crystal	space group	theory	calculated minimum direct energy gap [eV]	calculated band gap in the presence of spin-orbit coupling [eV]	measured
Bi2CuO4	P4/ncc	HSE06	3.26	3.05	band gap 1.72 eV (JCPDS 84-1969 phase, powder, UV-vis diffuse reflectance)
Li3OsH7	Cm, No. 8	r2SCAN	3.59	3.43	-